rVV10 predicts that α-SnO has a mean atomic volume of 18.7 Å^3/atom. Experimentally, SnO (P4/nmm) has a volume of 17.48 Å³/atom (diffraction). PET-MAD-S 1.6 (machine-learned potential) predicts that N4 Nb2 Ta1 Ti1 (P3m1, #156) has a mean atomic volume of 10.6 Å^3/atom.